RbYCu2Sb2 (space group No. 164) | r2SCAN meta-GGA | volume: 26.7 Å³ per atom
Tl2Zn3S4 (space group No. 21) | HSE06 hybrid DFT | volume: 23.4 Å³ per atom
rubidium auride (space group No. 225) | r2SCAN meta-GGA | volume: 42.1 Å³ per atom [measured: RbAu (Pm-3m): volume 34.64 Å³/atom (diffraction)]
strontium zinc oxysulfide (space group No. 186) | r2SCAN meta-GGA | volume: 19.2 Å³ per atom
rock-salt cerium phosphide | r2SCAN+rVV10 | volume: 25.6 Å³ per atom [measured: volume 25.63 Å³/atom (diffraction)]
TiSnSb (space group No. 62) | DFT (PBEsol) | volume: 21.2 Å³ per atom [measured: TiSnSb (Fddd): volume 21.56 Å³/atom (diffraction)]
LaIrZnSnGe (space group No. 129) | r2SCAN meta-GGA | volume: 21.2 Å³ per atom
ScCu2 (space group I4/mmm) | r2SCAN meta-GGA | volume: 14.8 Å³ per atom
Mn3GeC (space group No. 221) | r2SCAN meta-GGA | volume: 12.8 Å³ per atom [measured: Mn3GeC (I4/mcm): volume 11.68 Å³/atom (diffraction)]
Nb3S7 (space group No. 174) | DFT (PBE) | volume: 21.2 Å³ per atom
GaAl3O6 (space group R3) | r2SCAN+rVV10 | volume: 8.7 Å³ per atom
BaMo4P4 (space group No. 65) | DFT (PBE) | volume: 19.5 Å³ per atom
titanium diphosphide (space group No. 12) | r2SCAN meta-GGA | volume: 15.5 Å³ per atom
ordered Na0.5Li0.5TaO3 (space group No. 146) | r2SCAN meta-GGA | volume: 11.3 Å³ per atom
Ho2O2Se (space group No. 164) | r2SCAN meta-GGA | volume: 16.9 Å³ per atom [measured: volume 16.98 Å³/atom (diffraction)]
CsCaAl6Si2 (space group No. 123) | DFT (PBE) | volume: 24.1 Å³ per atom
PbCdBr3 (space group R-3) | r2SCAN+rVV10 | volume: 32.6 Å³ per atom
K2PtH4 (space group No. 136) | r2SCAN meta-GGA | volume: 18.0 Å³ per atom
YMgGa (space group P-62m) | DFT (PBE) | volume: 22.7 Å³ per atom [measured: volume 22.47 Å³/atom (293 K, diffraction)]
cobalt monoboride (space group No. 62) | r2SCAN meta-GGA | volume: 7.5 Å³ per atom [measured: volume 7.86 Å³/atom (diffraction)]
Ca2PbBi2O9 (space group No. 148) | r2SCAN meta-GGA | volume: 14.5 Å³ per atom
WMo2Fe2P5 (space group No. 187) | r2SCAN meta-GGA | volume: 13.6 Å³ per atom
ordered Cs0.5K0.5MgF3 (space group No. 187) | r2SCAN meta-GGA | volume: 16.5 Å³ per atom
CsRuRhP2 (space group No. 119) | r2SCAN+rVV10 | volume: 22.1 Å³ per atom